| Compound | Space group | System | Theory | Remark | Result | experiment |
|---|---|---|---|---|---|---|
| ZrTi2O6 | Pbcn, No. 60 | - | DFT (r2SCAN) | - | volume 10.5 Å³/atom | - |
| NaNi3O6 | C2/m, No. 12 | - | r²SCAN+U | - | volume 11.5 Å³/atom | - |
| Zr8O2N | P-3m1, No. 164 | - | DFT (r2SCAN) | - | elongation of the equilibrium shape 1; flatness of the equilibrium shape 1.04; share of the equilibrium shape on its main form of face 40 %; mean surface energy of the equilibrium shape 1.55 J/m²; formation energy of a 5 nm particle -1.158 eV per atom; sphericity of the equilibrium shape 0.93 | - |
| NaSn6Ge24TcTe32 | Cm | - | r²SCAN+rVV10 | - | largest atomic moment 1.39 μB; magnetisation 0.00 T; lead of parallel spins over the best other order -3 meV per magnetic atom | - |
| Ni2IrPt2 | P2/m, No. 10 | - | DFT (r2SCAN) | - | formation energy -0.07 eV/atom | - |
| LiAcMo6Se6S2 | P1, No. 1 | - | a fit to the RPA's screening (on r²SCAN's bands) | - | inverse range of the screening 1.34 Å⁻¹ | - |
| Cs3WAsSe3 | Pnma | - | hybrid DFT (HSE06) | - | calculated least direct gap 2.15 eV; calculated band gap with spin-orbit coupling 2.12 eV | - |
| CrAlB4 | P6/mmm, No. 191 | - | DFT (r2SCAN) | - | volume 8.2 Å³/atom | - |
| Co6Sn2N | Fm-3m, No. 225 | - | DFT (r2SCAN) | - | formation energy 0.12 eV/atom | - |
| Ca3Ga2Hf2SiO12 | I41/acd, No. 142 | - | DFT (r2SCAN) | - | volume 12.3 Å³/atom | - |
| InBrCl2 | C2/c, No. 15 | - | r²SCAN+rVV10 | - | formation energy -1.30 eV/atom | - |
| Al5P3Te3 | Cc | (110) surface | DFT (r2SCAN) | may be polar | surface energy 0.62 J/m2 | - |
| (01-15)-oriented W2TeSe3 surface | R3m, No. 160 | - | DFT (r2SCAN) | may be polar | surface energy 0.55 J/m2 | - |
| (11-26)-oriented W12Te2Se11S11 surface | P31m, No. 157 | - | r²SCAN+D4 | may be polar | surface energy 1.23 J/m2 | - |
| (010)-oriented AlTe3 surface | Ibam, No. 72 | - | r²SCAN+D4 | perhaps lowered by a distortion | surface energy 0.14 J/m2 | - |
| Na15LiSi7O20(O2)2 | P1 | - | hybrid DFT (HSE06) | - | calculated band gap 5.11 eV | - |
| (110)-oriented HfIrAs surface | Pnma, No. 62 | - | DFT (r2SCAN) | - | work function 4.55 eV | - |
| Si(SO4)2 | P21/c | - | hybrid DFT (HSE06) | - | volume 10.8 Å³/atom | - |
| (112)-oriented Hf2Os4AlSb surface | P4/mmm, No. 123 | - | DFT (r2SCAN) | - | surface energy 2.39 J/m2 | - |
| Ca5TeS4 | R-3m, No. 166 | - | DFT (r2SCAN) | - | formation energy -2.32 eV/atom | - |
| SmZnAsO | R-3m, No. 166 | start: r²SCAN | G0W0 from r²SCAN | 4f levels left out | least direct gap by G0W0 from r2SCAN 1.91 eV; excess of the least direct gap over the band gap by G0W0 from r2SCAN 0.10 eV | SmZnAsO (P4/nmm): band gap = 1.9 eV (optical) |
| SbI | C2/m, No. 12 | - | r²SCAN+rVV10 | - | shear modulus 8 GPa; Young's modulus 20 GPa | - |
| Sr2SnSe3 | C2/m, No. 12 | - | hybrid DFT (HSE06) | - | calculated band gap 2.42 eV | - |
| Cs3CaH5 | Immm, No. 71 | - | r²SCAN+rVV10 | - | shear modulus 8 GPa; Young's modulus 21 GPa | - |
| TaVSiO7 | P213, No. 198 | - | hybrid DFT (HSE06) | - | calculated least direct gap 4.54 eV | - |
| TlNb3O8 | P21/m | - | DFT (r2SCAN) | - | density 5.28 g/cm³; energy above competing phases 6 meV/atom; cohesive energy 6.34 eV/atom | - |
| NbRe | Pm-3m, No. 221 | - | DFT (r2SCAN) | - | formation energy -0.36 eV/atom | - |
| Zn3BeO4 | P-43m, No. 215 | - | r²SCAN+rVV10 | - | calculated least direct gap 2.15 eV | - |
| Rh2InAs | P21/c, No. 14 | - | DFT (r2SCAN) | - | formation energy -0.54 eV/atom | - |
| NaCa3CeV3O13 | P-1, No. 2 | element: O | r²SCAN+U | - | energy of a vacancy of O in a face 3.54 eV | - |
| Mg15MnSe16 | Im-3m | - | DFT (r2SCAN) | the magnetic order is undecided | largest atomic moment 4.46 μB; magnetisation 0.09 T; lead of parallel spins over the best other order 0.0 meV per magnetic atom | - |
| Ti5O4 | I4/m, No. 87 | - | DFT (r2SCAN) | - | volume 10.4 Å³/atom | - |